{"compound": "(010)-oriented TiVO₄ surface", "space_group": "Cmmm, No. 65", "system": "9.8 Å film", "method": "DFT-PBEsol", "electron work function [eV]": 5.24}
{"compound": "(001)-oriented CoCu₃ surface", "space_group": "Cmcm, No. 63", "system": "7.0 Å film", "method": "DFT-PBE", "electron work function [eV]": 4.41}
{"compound": "(112̄0)-oriented Au₆Cu surface", "space_group": "R3̄m, No. 166", "system": "7.3 Å film", "method": "DFT-PBE", "electron work function [eV]": 4.98}
{"compound": "HfTe₃", "space_group": "P2₁/m, No. 11", "system": "two-dimensional (2D) nanosheet, 2 layers", "method": "PBE+D3(BJ)", "electron work function [eV]": 4.65}
{"compound": "(112̄0)-oriented TaWMoP₃ surface", "space_group": "P3m1, No. 156", "system": "8.1 Å film", "method": "DFT-PBEsol", "electron work function [eV]": 4.52}
{"compound": "HfTaSe₄", "system": "point defect Cl_Se (next to 1 Hf and 2 Ta) in a sheet, 6.25% Cl", "method": "DFT-PBEsol", "electron work function [eV]": 4.91}
{"compound": "C", "system": "two-dimensional (2D) nanosheet", "method": "DFT-PBEsol", "electron work function [eV]": 4.33}
{"compound": "HfSi", "system": "(100) film, about 14 Å thick, with Sc for the outermost Hf", "method": "DFT-HSE06", "remark": "doubtful: this k-mesh is coarse for a metal", "electron work function [eV]": 2.24}
{"compound": "(010)-oriented HfZrTiN₃ surface", "space_group": "Imm2, No. 44", "system": "4.5 Å film", "method": "DFT-r2SCAN", "electron work function [eV]": 2.68}
{"compound": "CdMgO2", "space_group": "R-3m", "system": "(10-10) surface, 4.5 Å film", "method": "DFT-PBE", "electron work function [eV]": 4.67}
{"compound": "(101̄1)-oriented PtNi₂ surface", "space_group": "P3̄m1, No. 164", "system": "4.3 Å film", "method": "DFT-PBEsol", "electron work function [eV]": 5.25}
{"compound": "TiSi₂", "system": "thin film exposing the (001) face, about 9 Å thick, with Ta for the outermost Ti", "method": "PW91", "electron work function [eV]": 4.20}
{"compound": "ZrSnSSe₃", "system": "two-dimensional (2D) nanosheet", "method": "DFT (LDA)", "electron work function [eV]": 6.03}
{"compound": "ScBi₂SbTe₆", "system": "point defect Pb_Bi (site 2 of 2) in a sheet, 1 in 4", "method": "DFT-PBE", "remark": "doubtful", "electron work function [eV]": 4.89}
{"compound": "half-Heusler TaFeSb", "space_group": "F-43m", "system": "(110) surface, 18.9 Å film", "method": "SCAN", "remark": "doubtful", "electron work function [eV]": 4.21}
{"compound": "(010)-oriented RhCuAl₂ surface", "space_group": "C2/m, No. 12", "system": "5.7 Å film", "method": "DFT-PBEsol", "electron work function [eV]": 4.32}
{"compound": "Ag", "system": "thin film exposing the (001) face, about 8 Å thick, with Pt for the outermost Ag", "method": "DFT-PBE", "electron work function [eV]": 5.73}
{"compound": "RhCo", "system": "thin film exposing the (001) face, about 8 Å thick ({10-11} on the underlying hexagonal axes), with Pt for the outermost Co", "method": "DFT-r2SCAN", "remark": "doubtful", "electron work function [eV]": 5.14}
{"compound": "(010)-oriented LaAu surface", "space_group": "Cmcm, No. 63", "system": "11.4 Å film", "method": "DFT-r2SCAN", "electron work function [eV]": 2.74}
{"compound": "(110)-oriented beta-Sn surface", "system": "4.1 Å film", "method": "DFT-PBE", "electron work function [eV]": 4.43, "measured": "Sn (I41/amd): work function = 4.38 eV (clean surface in vacuum)"}
{"compound": "(001)-oriented MoFe₂B₄ surface", "space_group": "Immm, No. 71", "system": "18.8 Å film", "method": "DFT-r2SCAN", "remark": "doubtful", "electron work function [eV]": 4.37}
{"compound": "HfSeTe", "space_group": "P3m1, No. 156", "system": "two-dimensional (2D) nanosheet, 1 layer", "method": "DFT-PBE", "electron work function [eV]": 4.82}
{"compound": "MgCd3O4", "space_group": "Amm2", "system": "(010) surface, 4.3 Å film", "method": "DFT (LDA)", "electron work function [eV]": 5.51}
{"compound": "VO₂", "system": "thin film exposing the (100) face, about 11 Å thick, with S for the outermost O", "method": "vdW-DF-C09", "electron work function [eV]": 5.70}
{"compound": "CrSiTe₃", "system": "point defect Fe_Cr in a sheet, 1 in 6", "method": "DFT-r2SCAN", "remark": "doubtful: the run may have ended in a false, metastable or unconverged electronic or spin state", "electron work function [eV]": 4.98}
{"compound": "Si2CGe", "space_group": "R3m", "system": "(11-20) surface, 6.9 Å film", "method": "DFT-PBE", "electron work function [eV]": 4.46}
{"compound": "hcp Al", "space_group": "P63/mmc", "system": "(10-10) surface, 7.4 Å film", "method": "DFT-PBE", "electron work function [eV]": 4.24, "measured": "Al (Fm-3m): work function = 4.24 eV (298 K, contact potential difference)"}
{"compound": "Hf3C2N", "space_group": "Immm", "system": "(001) surface, 14.6 Å film", "method": "DFT-PBEsol", "electron work function [eV]": 3.89}
{"compound": "(0001)-oriented hcp Ru surface", "space_group": "P6₃/mmc, No. 194", "system": "4.3 Å film", "method": "DFT-r2SCAN", "electron work function [eV]": 5.03, "measured": "work function = 5.52 eV (single crystal, (0001) face, photoemission)"}
{"compound": "(100)-oriented WP₂ surface", "space_group": "C2/m, No. 12", "system": "7.4 Å film", "method": "DFT-PBEsol", "electron work function [eV]": 4.74}
{"compound": "GeSb₂Te₄", "space_group": "R3m, No. 160", "system": "two-dimensional (2D) nanosheet, 2 layers", "method": "DFT-PBEsol", "remark": "doubtful", "electron work function [eV]": 5.19}
{"compound": "(001)-oriented face-centered cubic Li surface", "system": "4.3 Å film", "method": "DFT-PBE", "electron work function [eV]": 3.31, "measured": "Li (Im-3m): work function = 2.9 eV"}